Simulation summary

Ca₂H₃Br in #164, +0.8% [0001] uniaxial strain by DSH → calculated E_gap 3.2 eV
C₂₀H₁₀N₄S₂ in #2, under an applied pressure of 3 GPa by rVV10 → lowest zone-center optical phonon frequency (negative if imaginary) 32.73 1/cm
Cu2GaTiS4 in I-4 by MACE-MPA-0 (machine-learned potential) → formation enthalpy -0.7 eV per atom
Pb₃Si₃N₈ in #174, (0001) biaxial strain, ε_∥ = +1.6%, ε_⊥ = 0 by MS1 → calculated minimum direct energy gap 0.231 eV
FeCoNi₆B₄ in #38, under an applied pressure of 8 GPa by GGA-PBEsol → cell volume per atom 8 Å^3/atom
C₂H₄S₂ in #33, shear strain of +1.5% between the [010] and [100] directions by r2SCAN+D3(BJ) → shear stress 0.028 GPa
AgAl₃As₂Se₂ in #115 by GGA-PBEsol → CBM effective mass 0.12 m_e
ordered GaP₀.₄As₀.₂Sb₀.₄ in #119, (001) biaxial strain, ε_∥ = -3%, ε_⊥ = 0 by PET-MAD-S 1.6 (machine-learned potential) → energy relative to the unstrained structure 20.55 meV atom⁻¹, average in-plane stress (tensile positive) -4.884 GPa
hexagonal LiO in P63/mmc, +1.5% uniaxial strain along [1-100] by HSE → CBM effective mass 0.84 m_e
Fe₂Pt₂Ni₅ in #12 by r²SCAN → total magnetic moment per atom 1.1 μ_B/atom
mawsonite (Cu₆Fe₂SnS₈), under biaxial strain of +1.5% in the (001) plane by GGA-PBEsol (remark: not the ground state) → cell volume per atom 17 Å^3/atom; vs measured: unstrained Cu6Fe2SnS8 (P-4m2): volume = 18.22 Å³/atom (diffraction)
Ca3In2O5Se in P4/mmm by r²SCAN (remark: without LO-TO splitting) → highest Γ-point phonon frequency 699 1/cm
Cr₂Mn₃Al in #123 by PET-OMat-S (machine-learned potential) (remark: without LO-TO splitting) → highest Γ-point phonon frequency 372 1/cm
C₆Cl₆ in #14, (100) biaxial strain, ε_∥ = +1%, ε_⊥ = 0 by r2SCAN+D3(BJ) → calculated E_gap 3.6 eV
MgZrF6 in P4/mmm, P4/mmm order with 67% unlike pairs by HSE → cell volume per atom 16 Å^3/atom
NdGeSi in #63 by MACE-MPA-0 (machine-learned potential) → lowest zone-center optical phonon frequency (negative if imaginary) 32.02 1/cm
SnSe in #11, -3% strain along the [100] axis, no transverse cell relaxation by rev-vdW-DF2 → calculated E_gap 0.3 eV; vs measured: unstrained SnSe (orthorhombic distorted rock salt): band gap = 0.9 eV (300 K, indirect)
FeRhPd2 in P4/mmm by WC → total magnetic moment per atom 1.1 μ_B/atom
Ga₂ScB₂N₅ in #160, with the lattice vectors of Ga₂AlB₂N₅ by HSE → strong optical absorption onset E_onset at 10 μm⁻¹ 4.245 eV, reflectivity at 589 nm 16.24 %, real refractive index (589 nm) 2.350, absorption index k at 589 nm 0.000, real refractive index (193 nm) 2.797, absorption index k at 193 nm 0.668
Ge7C in Pmm2 by GFN1-xTB (tight binding) → lowest zone-center optical phonon frequency (negative if imaginary) -51.53 1/cm
ordered Sn₀.₂Si₀.₈ in #141 by GFN1-xTB (tight binding) → bulk modulus B_0 81 GPa
V5Se2S2 in C2/m, +2.4% biaxial strain in the (001) plane by r²SCAN → mean density of states in a window of roughly ±0.2 eV centred on E_F 0.675 states/eV per atom, energy relative to the unstrained structure 12.51 meV atom⁻¹, average in-plane stress (tensile positive) 5.251 GPa
CdWN₂ in #194 by GGA-PBEsol → formation enthalpy -0.2 eV per atom
ordered CaGa₃Si₀.₅Ge₀.₅ in #38 by r²SCAN → mean density of states in a window of roughly ±0.2 eV centred on E_F 0.217 states/eV per atom